r2SCAN meta-GGA gives CaY3ON3 in P4/mmm a cell volume per atom of 14.5 Å³/atom.

DFT (PBE) gives tetragonal LuBi2O4Cl in P4/mmm, no. 123 a cell volume per atom of 17.0 Å³/atom. As measured, LuBi2O4Cl (P4/mmm) has a volume of 16.18 Å³/atom (diffraction).

r2SCAN meta-GGA gives SrPd2AuZn2 in Cmmm a cell volume per atom of 18.7 Å³/atom.

PBE0 gives Cs2NaLuF6 in Fm-3m a cell volume per atom of 18.6 Å³/atom.

r2SCAN meta-GGA predicts that Tl2PdF6 in Fm-3m has a cell volume per atom of 17.3 Å³/atom.

r2SCAN meta-GGA gives tetragonal La3Yb3Sb4 in P4/nmm, no. 129 a cell volume per atom of 32.4 Å³/atom.

r2SCAN meta-GGA gives orthorhombic RbRhIrF6 in Pmmm, no. 47 a cell volume per atom of 16.6 Å³/atom.

DFT (PBE) gives CaOs2B2 in Fddd (no spin) a cell volume per atom of 14.9 Å³/atom.

DFT (PBE) gives trigonal K2BeH4 in P-3m1, no. 164 a cell volume per atom of 16.2 Å³/atom.

r²SCAN+rVV10 predicts that wurtzite-stannite Ag2HgSnSe4 has a cell volume per atom of 27.6 Å³/atom. In the lab, it shows a volume of 27.13 Å³/atom (diffraction).

r2SCAN meta-GGA predicts that orthorhombic MoGaGe in Fdd2, no. 43 has a cell volume per atom of 15.1 Å³/atom.

r2SCAN meta-GGA predicts that monoclinic CsFeSiO4 in Cc, no. 9 has a cell volume per atom of 17.3 Å³/atom.

r2SCAN meta-GGA gives monoclinic MgTa2H4 in C2/m, no. 12 a cell volume per atom of 9.3 Å³/atom.

r2SCAN meta-GGA predicts that cubic LuRu2Al in Fm-3m, no. 225 has a cell volume per atom of 15.7 Å³/atom.

r²SCAN+U gives monoclinic MgMn2O4 in Pm, no. 6 a cell volume per atom of 10.6 Å³/atom. When MgMn2O4 (I41/amd) is measured, the volume is 10.88 Å³/atom (diffraction).

HSEsol predicts that monoclinic Li2CdSiS4 in Pc, no. 7 has a cell volume per atom of 20.4 Å³/atom.

r2SCAN meta-GGA gives Ir2FeAl in Fm-3m a cell volume per atom of 13.5 Å³/atom.

r2SCAN meta-GGA gives tetragonal Sm2MoSiO8 in I-4m2, no. 119 a cell volume per atom of 14.0 Å³/atom.

r2SCAN meta-GGA gives tetragonal Li2MgNiH4 in I-4, no. 82 a cell volume per atom of 8.9 Å³/atom.

HSEsol predicts that TlMoO4 in I41/a has a cell volume per atom of 13.4 Å³/atom.

r2SCAN meta-GGA predicts that tetragonal Cu7PbSn in P4/nmm, no. 129 has a cell volume per atom of 15.6 Å³/atom.

r²SCAN+rVV10 predicts that orthorhombic BaRh4P4 in Cmmm, no. 65 has a cell volume per atom of 21.5 Å³/atom.

r2SCAN meta-GGA predicts that monoclinic Na2LiSiH7 in C2/m, no. 12 has a cell volume per atom of 9.8 Å³/atom.

HSE06 hybrid DFT predicts that monoclinic Ca4MgCdP4 in Cm, no. 8 has a cell volume per atom of 23.7 Å³/atom.

r²SCANh predicts that Ca2LuH7 in P3m1 has a cell volume per atom of 10.8 Å³/atom.

r²SCAN+rVV10 predicts that Li2BaAs2 in I4/mmm has a cell volume per atom of 21.7 Å³/atom.

r2SCAN meta-GGA predicts that monoclinic NaGeB3 in Cm, no. 8 has a cell volume per atom of 12.4 Å³/atom.

r2SCAN meta-GGA predicts that five-layered modulated Ni2MnGa martensite in C2/m, no. 12 has a cell volume per atom of 12.0 Å³/atom.

r²SCAN+rVV10 predicts that orthorhombic Li2MnTe2 in Ibam, no. 72 has a cell volume per atom of 23.9 Å³/atom.

DFT (PBE) predicts that cubic Th3Ni3Bi4 in I-43d, no. 220 has a cell volume per atom of 23.8 Å³/atom.

r²SCAN+rVV10 gives tetragonal YOI in P4/nmm, no. 129 a cell volume per atom of 23.6 Å³/atom.

HSE06 hybrid DFT gives orthorhombic K2AuAs in Cmcm, no. 63 a cell volume per atom of 30.3 Å³/atom.